{"formula": "C49 titanium disilicide", "sg": "Cmcm", "xc": "PET-OMat-S (machine-learned potential)", "volume [Å³ per atom]": 14.4, "experiment": "TiSi2 (Fddd): volume = 14.14 Å³/atom (diffraction)"}
{"formula": "NaNbO3", "sg": "R3c", "xc": "PBEsol", "volume [Å³ per atom]": 12.0, "experiment": "volume = 11.93 Å³/atom (84 K, diffraction)"}
{"formula": "CuSbS₂O₈", "sg": "Pm", "case": "-2.4% isotropic strain within the (001) plane", "xc": "PBEsol", "volume [Å³ per atom]": 12.4}
{"formula": "MoSn", "sg": "P6₃mc", "xc": "PBEsol", "volume [Å³ per atom]": 22.1}
{"formula": "SiO₂ (silicon dioxide)", "sg": "C2/c", "xc": "PBE+D3", "volume [Å³ per atom]": 14.3, "experiment": "volume = 17.22 Å³/atom (diffraction)"}
{"formula": "ordered Sc₀.₅Al₀.₅N", "sg": "C2/m", "case": "uniaxially strained by -2% along [001]", "xc": "PET-OMat-S (machine-learned potential)", "volume [Å³ per atom]": 10.0}
{"formula": "InGaBP₃", "sg": "P3m1", "xc": "PBEsol", "volume [Å³ per atom]": 18.8}
{"formula": "Sb2AsPF", "sg": "C2/m", "case": "+1% biaxial strain in the (001) plane", "xc": "PBE+D3(BJ)", "volume [Å³ per atom]": 22.0}
{"formula": "NbAl", "sg": "P6̄m2", "xc": "r²SCAN", "volume [Å³ per atom]": 17.2}
{"formula": "MoVSe₄", "sg": "P6̄m2", "xc": "rev-vdW-DF2", "volume [Å³ per atom]": 20.3}
{"formula": "ordered W₀.₅Mo₀.₅O₃", "sg": "Pmma", "xc": "PET-OMat-S (machine-learned potential)", "volume [Å³ per atom]": 14.3}
{"formula": "SrGdCuO₄", "sg": "I4mm", "xc": "LDA", "volume [Å³ per atom]": 11.8}
{"formula": "InGa₂As₃", "sg": "R3", "xc": "MACE-MPA-0 (machine-learned potential)", "volume [Å³ per atom]": 25.8}
{"formula": "15R-zinc sulphide", "sg": "R3m", "case": "-1% isotropic strain within the (0001) plane", "xc": "PET-OMAD-S (machine-learned potential)", "volume [Å³ per atom]": 19.0, "experiment": "unstrained ZnS (15-layer polytype, R3m): volume = 19.85 Å³/atom (diffraction)"}
{"formula": "Ba3NAs", "sg": "Pm-3m", "xc": "r²SCAN", "remark": "doubtful: two programs disagree under PBEsol", "volume [Å³ per atom]": 31.7}
{"formula": "rutile vanadium dioxide", "case": "+0.5% isotropic strain within the (001) plane", "xc": "r²SCAN", "remark": "doubtful", "volume [Å³ per atom]": 9.7, "experiment": "unstrained VO2 (P42/mnm): volume = 9.77 Å³/atom (diffraction)"}